Calculated properties

Ag₃In₄ (space group I4/mmm, tetragonal), +1.5% biaxial strain in the (001) plane; LDA; electronic density of states near the Fermi level (within about 0.2 eV) 0.335 states/eV per atom; strain energy Es 1.890 meV atom⁻¹; average in-plane normal stress (+ tensile, − compressive) 1.033 GPa
AsI₃ (space group R-3, rhombohedral), -1.6% uniaxial strain along [1-100]; r2SCAN+D3(BJ); strain energy Es 0.798 meV atom⁻¹; stress along the uniaxial loading direction (positive for tension) -0.407 GPa
Ga₂InP₃ (space group P3m1, trigonal); PET-OMAD-S (machine-learned potential); wavenumber of the lowest-lying optical phonon at the Brillouin zone centre (negative if imaginary) 50.46 cm⁻¹
PdRu (space group Pm-3m, cubic); LDA (remark: doubtful: it includes the strain energy of another functional's geometry); energy relative to the P4/mmm phase 261.0 meV atom⁻¹
CuPt-ordered AlAs₂Ga (space group R3m, rhombohedral); r2SCAN; wavenumber of the lowest-lying optical phonon at the Brillouin zone centre (negative if imaginary) 70.85 cm⁻¹
Br₃Cl₃Cs₂Sn₂ (space group Pmm2, orthorhombic), -2.4% biaxial strain in the (001) plane; r2SCAN; electron effective mass 0.20 mₑ
AsCu₃Se₃ (space group R3c, rhombohedral); r2SCAN; volume 19 Å3/atom
BaO₄RhSr (space group I4mm, tetragonal), -2.4% biaxial strain in the (001) plane; PBEsol; strain energy Es 17.48 meV atom⁻¹; average in-plane normal stress (+ tensile, − compressive) -8.257 GPa
Au₂LiSb₂ (space group I4/mmm, tetragonal); PBE; unit cell dimension a 4.637 Å; volumetric mass density 8.317 g/cm³; mean nearest-neighbor separation 2.953 Å; min. Au–1NN distance 2.797 Å; distance from Au to its farthest first-shell neighbor 2.797 Å
Tl2Ga2SeTe3 (space group Fmm2), +1.5% uniaxial strain along [100]; HSE06@PBE; calculated minimum direct energy gap 0.652 eV
AlGaO₃ (space group P2₁, monoclinic), +0.75% uniaxial strain along [100]; PBEsol; volume 14 Å3/atom
Ge₂NiRu (space group Pmn2₁, orthorhombic), -2% biaxial strain in the (010) plane; PBEsol; volume 14 Å3/atom
LuAg2In (space group Fm-3m); PBEsol; electronic density of states near the Fermi level (within about 0.2 eV) 0.334 states/eV per atom; mean Fermi speed 7.786 10⁵ m/s
N₂VZr (space group P4/mmm, tetragonal); MACE-MPA-0 (machine-learned potential); wavenumber of the lowest-lying optical phonon at the Brillouin zone centre (negative if imaginary) 99.22 cm⁻¹
Ir₂NbTa (space group P4/mmm, tetragonal); optB88-vdW; volume 16 Å3/atom
CoMgO₂ (space group Cm, monoclinic), -0.5% biaxial strain in the (100) plane; rigid-ion Morse (force field); strain energy Es 0.214 meV atom⁻¹; average in-plane normal stress (+ tensile, − compressive) -0.569 GPa
AlIn₂N₄Sc (space group Cm, monoclinic), -2% uniaxial strain along [100]; WC; volume 14 Å3/atom
C₅Mo₃Ta₂ (space group P-6m2, hexagonal); vdW-DF-cx (remark: doubtful: it includes the strain energy of another functional's geometry); formation energy per atom -0.3 eV/atom
C₂MoNbTa₂ (space group P3m1, trigonal); r2SCAN; volume 14 Å3/atom
Ge₂Sn (space group Pnnm, orthorhombic); PBEsol; electronic density of states near the Fermi level (within about 0.2 eV) 0.489 states/eV per atom
Pb3GeSn2 (space group P3m1), at 4 GPa; PBE; electronic density of states near the Fermi level (within about 0.2 eV) 0.172 states/eV per atom
Al₃Ga₄P₇ (space group R3m, rhombohedral), R3m order with 14% unlike pairs; GFN1-xTB (tight binding); ΔE relative to the R3m ordered structure (29% unlike pairs) 10.46 meV atom⁻¹
HgSiN2 (space group R3m); r2SCAN; unit cell dimension a 3.121 Å; unit cell dimension c 17.73 Å; volumetric mass density 8.550 g/cm³; mean nearest-neighbor separation 1.850 Å
LiNbO3-type GeO₃Zn (space group R3c, rhombohedral); HSE06@PBE; calculated minimum direct energy gap 3.490 eV
w-InN; PET-OMat-S (machine-learned potential); volume 16 Å3/atom; vs experiment: volume = 15.39 Å³/atom (diffraction)
Mn₃Na₂NbO₈ (space group R-3m, rhombohedral); RPBE+U (remark: not the ground state); net spin moment 0.9 μ_B/atom
GaIn₂P₃ (space group I-4m2, tetragonal); PBEsol; calculated E_gap 0.8 eV
CsORb (space group F-43m, cubic); PBE; harmonic mean of the directional hole effective masses 2.430 mₑ; second-order elastic constant C11 55.77 GPa; second-order elastic constant C12 3.53 GPa; second-order elastic constant C44 -0.58 GPa
FePt (space group Pm-3m, cubic); PBE (remark: not the ground state); electronic density of states near the Fermi level (within about 0.2 eV) 1.340 states/eV per atom; mean Fermi speed 3.080 10⁵ m/s; degree of spin polarisation around EF -81.30 %; maximum local spin moment 3.021 Bohr magnetons; vs experiment: FePt (P4/mmm): ordered moment = 2.8 μB (for Fe)
RuSbS (space group P21/c), -0.75% uniaxial strain along [010]; PBEsol (remark: doubtful); electron effective mass 0.61 mₑ
NbRe₂Ta (space group C2/m, monoclinic); r2SCAN; electronic density of states near the Fermi level (within about 0.2 eV) 0.500 states/eV per atom; mean Fermi speed 6.920 10⁵ m/s
Ge₂Si₃ (space group Cm, monoclinic), at 2 GPa; Tersoff (force field); volume 21 Å3/atom